Calculated properties

With PBEsol, we obtain for 2H-niobium disulfide an energy of formation of -1.12 eV per atom. Experimentally, NbS2 (phase not stated) has a formation enthalpy of -356 kJ/mol (298.15 K).
With PBE, we obtain for cubic perovskite CaPdH3 an energy of formation of -0.51 eV per atom.
Calculations on MgGeP2 (space group P-4m2) with r2SCAN yield an energy of formation of -0.33 eV per atom.
Calculations on Li5MgSi2 (space group P-4m2) with r2SCAN yield an energy of formation of -0.25 eV per atom.
Calculations on KCu2Ge (space group R-3m) with r2SCAN yield an energy of formation of -0.06 eV per atom.
With r²SCAN+rVV10, we obtain for InGa2Se3 (space group P1) an energy of formation of -0.66 eV per atom.
Calculations on SnB2O3F2 (space group P3) with r²SCAN+rVV10 yield an energy of formation of -2.48 eV per atom.
Calculations on ZrCu2 (space group I4/mmm) with PBE yield an energy of formation of -0.14 eV per atom.
Calculations on ferric oxide (Fe2O3) (space group Pna2_1) with r²SCAN+U yield an energy of formation of -1.67 eV per atom. Experimentally, it has a formation enthalpy of -797.9 kJ/mol (acid solution calorimetry).
Calculations on CsBi(SO4)2 (space group P321) with r²SCAN+rVV10 yield an energy of formation of -1.69 eV per atom.
Calculations on ZnH(BF4) (space group C2/c) with HSE06+D3 yield an energy of formation of -2.22 eV per atom.
With PBEsol, we obtain for MgPd5In3Si (space group R3m) an energy of formation of -0.56 eV per atom.
Calculations on Zr2H2O3 (space group R-3m) with vdW-DF3-opt2 yield an energy of formation of -2.37 eV per atom.
With r²SCAN+rVV10, we obtain for BiPtI (space group R-3m) an energy of formation of -0.17 eV per atom.
Calculations on Lu4PbC2Sb (space group Pmma) with r²SCAN+rVV10 yield an energy of formation of -0.79 eV per atom.
Calculations on Rb2TlI3 (space group P-3m1) with r2SCAN yield an energy of formation of -1.38 eV per atom.
Calculations on niobium diantimonide (NbSb2) (space group C2/m) with r²SCAN+rVV10 yield an energy of formation of -0.34 eV per atom.
With PBEsol, we obtain for SrPdP (space group P-6m2) an energy of formation of -1.04 eV per atom.
With r²SCAN+rVV10, we obtain for Tl2BaI4 (space group I4/mmm) an energy of formation of -1.23 eV per atom.
Calculations on RbBSe2 (space group C2/c) with r²SCAN+rVV10 yield an energy of formation of -0.74 eV per atom.
Calculations on SrCd2In (space group P4/mmm) with PBEsol yield an energy of formation of -0.22 eV per atom.
Calculations on HfPtGe (space group Pnma) with r2SCAN yield an energy of formation of -0.97 eV per atom.
With r2SCAN, we obtain for rock-salt lithium hydride an energy of formation of -0.47 eV per atom. When LiH (Fm-3m) is measured, the formation enthalpy is -90.54 kJ/mol, or -0.4692 eV/atom (298.15 K).
Calculations on Hf3Hg2B4 (space group P-6m2) with r²SCAN+rVV10 yield an energy of formation of -0.75 eV per atom.
Calculations on Ca7Mg5Te4O24 (space group R3) with r2SCAN yield an energy of formation of -2.49 eV per atom.
Calculations on LiSmP4O12 (space group C2/c) with r2SCAN yield an energy of formation of -2.67 eV per atom.
With HSE06, we obtain for KMgBi (space group P4/nmm) an energy of formation of -0.59 eV per atom.
With r2SCAN, we obtain for Ti(SeO3)2 (space group P2_1/c) an energy of formation of -1.63 eV per atom.
With r2SCAN, we obtain for GdP5 (space group P21/m) an energy of formation of -0.64 eV per atom.
With r2SCAN, we obtain for Ba3Ho4O9 (space group R-3c) an energy of formation of -3.54 eV per atom.
Calculations on ordered Ba0.5Sr0.5Tl3 (space group P-6m2) with r2SCAN yield an energy of formation of -0.35 eV per atom.
With PBEsol, we obtain for FrBiF6 (space group R-3) an energy of formation of -2.21 eV per atom.